Computed values

Calculations on the (11-20) surface of ZrSiC2 in P63mc (6.6 Å film) with PBEsol (remark: doubtful: the cells may differ in a second way, such as a distortion that only some of them made, so their differences needn't come from the stated change) yield an avg. NN distance r$_{NN}$ of 1.915 angstrom and a shortest interatomic distance d$_{min}$ of 1.787 angstrom.
Calculations on the (110) face of cubic germanium (Ge) in #206 (9.7-Å-thick slab passivated with hydrogen) with PBEsol+D3(BJ) (remark: doubtful: it includes the strain energy of another functional's geometry) yield a surface energy γ relative to the bulk crystal and gas-phase H$_2$ of 0.671 J m⁻².
With LDA, we obtain for a 2D slab of orthorhombic chromium sulfide bromide (CrSBr) in #59 (number of layers: 2) a calculated E$_g$ of 0.16 eV. Experiment gives CrSBr (Pmmn) an optical gap of 1.33 eV (film, 2 layers, 4 K, micro-photoluminescence).
With MACE-MPA-0 (machine-learned potential), we obtain for the (010) surface of Pd4Au3Ag2In3 in Imm2 (12.6 Å film) a specific surface energy of 0.96 J m⁻².
With r2SCAN, we obtain for TiNbCo4 in F-43m a D(E) averaged from about 0.4 eV below to about 0.4 eV above E$_F$ of 1.186 states/eV per atom, a DOS spin polarization near E$_F$ of 4.85 % and a largest local spin magnetic moment μ$_{spin}$ of 1.485 Bohr magnetons.
With revPBE+D3(BJ), we obtain for AlGaF6 in R-3 a V/N of 11.5 Å³/atom.
With r2SCAN, we obtain for InGaAl2P4 in Pm a lattice parameter a of 6.463 angstrom, a unit cell dimension b of 3.924 angstrom, a unit-cell parameter c of 13.63 angstrom, a density of 3.481 g/cc, an avg. NN distance r$_{NN}$ of 2.382 angstrom and a β (conventional cell) of 90.00 degrees.
Calculations on the (001) MnP-type palladium monosilicide surface in #62 (thickness t = 6.1 Å) with PBE yield a D(E) averaged from about 0.2 eV below to about 0.2 eV above E$_F$ of 0.446 states/eV per atom.
Calculations on tetragonal CaGeN$_2$ in #122 with PBEsol yield a lattice parameter a of 5.419 angstrom, a unit-cell parameter c of 7.100 angstrom, a density of 4.483 g/cc, an avg. NN distance r$_{NN}$ of 2.004 angstrom and a shortest interatomic distance d$_{min}$ of 1.871 angstrom. In the lab, CaGeN2 (I-42d) shows a = 5.426, c = 7.154 Å (chalcopyrite).
Calculations on the (001) rutile hafnium oxide surface (thickness t = 4.9 Å) with r2SCAN yield an ionization potential of 4.94 eV.
Calculations on a Si substitutional on As (Si$_\text{As}$) (site 2 of 4) in orthorhombic Al$_5$As$_6$Ga in #25 (site fraction 1/12) with PBEsol yield a substitution energy E$_{sub}$ of 1.80 eV.
Calculations on GaGe8Si3 in P1 (middle pair) with PBE (remark: doubtful) yield an E$_{int}$ of the pair (< 0 for attraction) of 0.003 eV.
Calculations on triclinic Al$_3$BGa$_2$In$_6$Sb$_{12}$ in #1 with PBE (remark: doubtful: it includes the strain energy of another functional's geometry) yield an E$_f$ of -0.04 eV per atom.
With PBEsol, we obtain for a neutral H vacancy (V$_\text{H}$) in cubic CsH$_6$KMn in #216 (calculated in a cell of 36 atoms) a net spin magnetic moment per cell of 13 Bohr magnetons and a largest local spin magnetic moment μ$_{spin}$ of 3.499 Bohr magnetons.
Calculations on N substituting for O (4-fold site) in fergusonite YNbO4 in C2/c (12.5% N) with r²SCAN+rVV10 yield a net spin magnetic moment per cell of 1 Bohr magnetons and a largest local spin magnetic moment μ$_{spin}$ of 0.538 Bohr magnetons.
Calculations on GeSi2N4 in Pm with PBEsol yield a lattice parameter a of 7.755 angstrom, a unit cell dimension b of 2.966 angstrom and a unit-cell parameter c of 7.764 angstrom.